{"compound": "intermetallic MnNiZn₆", "space_group": "I4/mmm", "method": "r2SCAN", "magnetization M [Bohr magnetons per atom]": 0.00}
{"compound": "CS2", "space_group": "Pbcn", "system": "at 1.5 GPa", "method": "EV93", "calculated Eg [eV]": 2.74}
{"compound": "CsKO₂ (cesium potassium oxide)", "space_group": "C2/c", "method": "LDA", "harmonic mean of the directional hole effective masses [m₀]": 3.500}
{"compound": "PtN₂ (platinum nitride)", "space_group": "Pa-3", "system": "+1.6% biaxial strain parallel to (001)", "method": "HSE06", "mean atomic volume [Å3/atom]": 9.4}
{"compound": "intermetallic VIr₇", "space_group": "P-6m2", "method": "r2SCAN", "c33 [GPa]": 685.8, "c44 [GPa]": 117.7, "polycrystalline Poisson's ratio ν (Hill average)": 0.297, "polycrystalline P-wave velocity [km s⁻¹]": 5.335, "transverse wave speed cT in a polycrystalline solid [km s⁻¹]": 2.866, "Debye temperature derived from elastic moduli [K]": 395.1}
{"compound": "intermetallic Pd₂AgSn", "space_group": "P4/mmm", "method": "PBEsol", "enthalpy of formation [eV per atom]": -0.38}
{"compound": "Ba₃Tb₂O₅Cl₂", "space_group": "I4/mmm", "system": "+2.4% biaxial strain parallel to (110)", "method": "PBEsol", "strain component in the direction normal to (110) [%]": -1.252}
{"compound": "NaLi2CrO4", "space_group": "I-42m", "method": "MACE-MPA-0 (machine-learned potential)", "bulk modulus [GPa]": 50}
{"compound": "CdGa₂O₄ (cadmium gallium oxide)", "space_group": "P-42m", "method": "HSE06", "calculated Eg (direct) [eV]": 3.101, "GH [GPa]": 34.67, "Hill Young's modulus EH [GPa]": 93.34, "c11 [GPa]": 121.9, "c12 [GPa]": 101.5, "c13 [GPa]": 75.20, "measured": "CdGa2O4 (Fd-3m): band gap 3.5 eV (powder, diffuse reflectance)"}
{"compound": "Mn₂Ga₂Si (manganese gallium silicide)", "space_group": "P-3m1", "system": "ferromagnetic", "method": "PBEsol", "magnetization M [Bohr magnetons per atom]": 0.70}
{"compound": "MgCoCu₂B (magnesium cobalt copper boride)", "space_group": "P4/mmm", "method": "MGGAC", "D(E) averaged from about 0.2 eV below to about 0.2 eV above EF [states/eV per atom]": 0.521}
{"compound": "Hf3Ta3Si4", "space_group": "Amm2", "system": "+1% uniaxial strain along [100]", "method": "PET-OMAD-S (machine-learned potential)", "mean atomic volume [Å3/atom]": 16.5}
{"compound": "C₂H₈N₄O₃", "space_group": "P2₁/c", "system": "pressure: 0.5 GPa", "method": "PET-OMat-S+D3(BJ) (machine-learned potential)", "remark": "without LO-TO splitting", "highest optical phonon frequency at Γ [cm⁻¹]": 3441}
{"compound": "BaSn₂Te₃ (barium tin telluride)", "space_group": "P-3m1", "system": "under uniaxial strain of +1.2% in the [0001] direction", "method": "PET-OMat-S (machine-learned potential)", "E_strained − E_unstrained [meV per atom]": 0.569, "tension-positive uniaxial stress [GPa]": 0.405}
{"compound": "ZrIrSi", "space_group": "P-62m", "method": "r2SCAN", "mean atomic volume [Å3/atom]": 16.6}
{"compound": "C4H12F4O2Se2Sn2", "space_group": "P-1", "method": "DD-r²SCANH", "calculated Eg (direct) [eV]": 6.638}
{"compound": "intermetallic TaW₂Al₅", "space_group": "P4/mmm", "method": "optB88-vdW", "calculated Eg [eV]": 0.00}
{"compound": "K₂HfTaO₆ (potassium hafnium tantalum oxide)", "space_group": "P4/mmm", "system": "P4/mmm ordering, 67% unlike pairs", "method": "r2SCAN", "D(E) averaged from about 0.4 eV below to about 0.4 eV above EF [states/eV per atom]": 0.499, "total-energy difference E − E(ordered Fm-3m) [meV per atom]": 9.345}
{"compound": "SbGa₃Se₆", "space_group": "P2₁/m", "method": "r²SCAN+D3(BJ)", "enthalpy of formation [eV per atom]": -0.50}
{"compound": "ZrTi2N", "space_group": "Cmmm", "method": "PBEsol+DMFT", "max. long-lived d moment (PM state) [μ_B]": 0.061, "instantaneous d-shell moment (maximum over sites) [μ_B]": 1.572, "quasiparticle mass enhancement 1/Z": 1.114}
{"compound": "C", "space_group": "C2/m", "system": "-1% uniaxial strain along [100]", "method": "SCC-DFTB (tight binding)", "harmonic mean of the directional hole effective masses [m₀]": 0.700, "E_strained − E_unstrained [meV per atom]": 2.560, "tension-positive uniaxial stress [GPa]": -13.70, "measured": "unstrained C (diamond, Fd-3m): hole mass 0.75 m_e (300 K, density-of-states)"}
{"compound": "intermetallic Rh₄CoNiAl₆", "space_group": "C2/m", "method": "MACE-MPA-0 (machine-learned potential)", "lowest zone-center optical phonon frequency (negative if imaginary) [cm⁻¹]": 127.6}
{"compound": "intermetallic AuCu₂Sn₄", "space_group": "R-3m", "method": "PET-OMat-S (machine-learned potential)", "c44 [GPa]": 23.34, "polycrystalline Poisson's ratio ν (Hill average)": 0.365, "polycrystalline P-wave velocity [km s⁻¹]": 3.336, "transverse wave speed cT in a polycrystalline solid [km s⁻¹]": 1.536, "Debye temperature derived from elastic moduli [K]": 184.0}
{"compound": "Cd3SiO", "space_group": "Imma", "method": "TASK", "calculated Eg [eV]": 0.00}
{"compound": "Zr₃GeN", "space_group": "Cmcm", "method": "vdW-DF2", "enthalpy of formation [eV per atom]": -1.06}
{"compound": "YAgSe₂ (yttrium silver selenide)", "space_group": "C2/m", "method": "PBEsol", "mean atomic volume [Å3/atom]": 24.8}
{"compound": "USbBi", "space_group": "P4/nmm", "system": "+1.2% biaxial strain parallel to (001)", "method": "r2SCAN", "remark": "doubtful: the cell isn't fully relaxed", "magnetization M [Bohr magnetons per atom]": 0.00}
{"compound": "Ba₃CaTe₄ (barium calcium telluride)", "space_group": "P4/mmm", "method": "PET-OMat-S (machine-learned potential)", "remark": "without LO-TO splitting", "highest optical phonon frequency at Γ [cm⁻¹]": 148}
{"compound": "Na₂ZnSnSe₄ (sodium zinc tin selenide)", "space_group": "I-42m", "method": "DD-RSH-CAM", "calculated Eg (direct) [eV]": 2.903}
{"compound": "C10H14FeN4O12", "space_group": "P-1", "method": "B1WC", "magnetization M [Bohr magnetons per atom]": 0.10}
{"compound": "Ag₂CdSnSTe₃", "space_group": "P1", "method": "GW (G₀W₀@HSE06)", "calculated Eg [eV]": 0.89}
{"compound": "Y₂ScAlO₆ (yttrium scandium aluminum oxide)", "space_group": "C2/m", "method": "optB88-vdW", "calculated Eg (direct) [eV]": 4.331}